Calculated properties

* BaAl2ZrO6 (R32), at 1.5 GPa: PBEsol directionally averaged hole effective mass (harmonic mean) 1.032 m_e
* FeGeSi (Ima2, #46), spin polarization neglected: r2SCAN computed band gap Eg 0.00 eV
* CaCdF4 (P4/mmm, #123), (100) biaxial strain, ε = -0.8%: MS2 directionally averaged hole effective mass (harmonic mean) 2.012 m_e
* In2GaN3 (Cm, #8): MACE-MPA-0 (machine-learned potential) bulk modulus K 124 GPa
* InGa5Sc2N8 (P-42m, #111), uniaxial strain ε = -2% along [001]: PBEsol V/N 12.5 Å³ per atom
* Cd2SiMoO7 (Cm, #8), uniaxial strain ε = -3% along [010]: PBEsol energy relative to the unstrained structure 2.102 meV/atom, applied uniaxial stress (σ > 0 for tension) -1.435 GPa
* cubic lead titanate: LAK directionally averaged hole effective mass (harmonic mean) 0.469 m_e
* hcp zinc (P6_3/mmc, #194): PBE V/N 15.0 Å³ per atom [experiment: volume 15.21 Å³/atom (diffraction)]
* InS (P63/mmc), at 1.5 GPa: LDA (VWN) computed band gap Eg 0.00 eV [experiment: InS (Pnnm) at ambient pressure: band gap 1.9 eV (single crystal, 300 K, optical measurements)]
* TaNbP2 (Imm2, #44): SevenNet-0 (machine-learned potential) V/N 16.1 Å³ per atom
* Ni4In (P-6m2, #187), cell parameters taken from Cu4In: r2SCAN density of electronic states g(E) within roughly 0.2 eV on either side of the Fermi level 1.439 states/eV per atom, spin polarization near the Fermi level -70.05 %, highest spin moment of any atom 0.932 μB
* PbSiAs2 (R3m): MACE-MPA-0+D3(BJ) (machine-learned potential) (remark: without LO-TO splitting) ω_max(Γ) 374 cm⁻¹
* Ba2FeReO6 (I4/mmm, #139): PBE+U lattice parameter along the a axis 5.841 Å, cell parameter along the c axis 8.098 Å
* HfTi2NbN4 (P4mm, #99), (100) biaxial strain, ε = +1.5%: PBEsol V/N 10.4 Å³ per atom
* SrScZnTaO6 (F-43m, #216): PBE (remark: doubtful) directionally averaged hole effective mass (harmonic mean) 0.709 m_e
* Sc4GaAl3N8 (Pm): PBEsol directionally averaged hole effective mass (harmonic mean) 0.329 m_e
* KH (potassium hydride) (Fm-3m, #225): PBEsol (remark: doubtful; without LO-TO splitting) ω_max(Γ) 470 cm⁻¹
* MnCoNi6 (P4/mmm, #123), (001) biaxial strain, ε = +0.8%: optB88-vdW net magnetization 1.10 μB per atom
* MgSn4O5 (P63mc): r2SCAN computed band gap Eg 0.44 eV
* HoFe4Si6 (I-42m, #121): PBE V/N 13.9 Å³ per atom
* Sc2Ga2As3N (I4/mmm, #139): MACE-MPA-0 (machine-learned potential) C44 33.00 GPa
* Li3SbO4 (lithium orthoantimonate) (I4/mmm, #139), +2.4% (001) biaxial strain, out-of-plane dimension fixed: PBEsol energy relative to the unstrained structure 10.28 meV/atom, mean in-plane normal stress in the tension-positive convention 7.548 GPa
* β1-PdZn: RPBE Debye temperature derived from elastic moduli 301.2 K
* WMoO4 (P-6m2, #187), (0001) biaxial strain, ε = +2%: LDA (VWN) (remark: doubtful: the gap is so narrow that the bands may be crossed or inverted) computed lowest direct bandgap 1.153 eV
* AuSn8Sb (C222), -2.4% biaxial strain in the (001) plane: SCAN computed band gap Eg 0.00 eV
* In3GaN4 (P2/m, #10): PET-MAD-S 1.6 (machine-learned potential) E_form 0.04 eV atom⁻¹
* Ge2Bi2Se2Te3 (Cm, #8): optB88-vdW (remark: doubtful: the gap is so narrow that the bands may be inverted) directionally averaged hole effective mass (harmonic mean) 0.163 m_e
* CuPt-ordered Ga2PAs, uniaxial strain ε = -2% along [11-20]: PBE0@PBE computed band gap Eg 2.10 eV [experiment: unstrained Ga2PAs (alloy, F-43m): band gap 2.0 eV (300 K)]
* InAg7Se4 (C2/m, #12): LDA V/N 21.3 Å³ per atom
* Nb2MoO6 (P4_2/mnm, #136), uniaxial strain ε = -1.5% along [001]: PBEsol density of electronic states g(E) within roughly 0.4 eV on either side of the Fermi level 0.388 states/eV per atom, energy relative to the unstrained structure 2.660 meV/atom, applied uniaxial stress (σ > 0 for tension) -4.843 GPa
* GaHfN2F (P-6m2, #187): r²SCAN+rVV10 E_form -1.43 eV atom⁻¹
* BiSbS3, two-dimensional structure: HSE06@PBE computed lowest direct bandgap 1.391 eV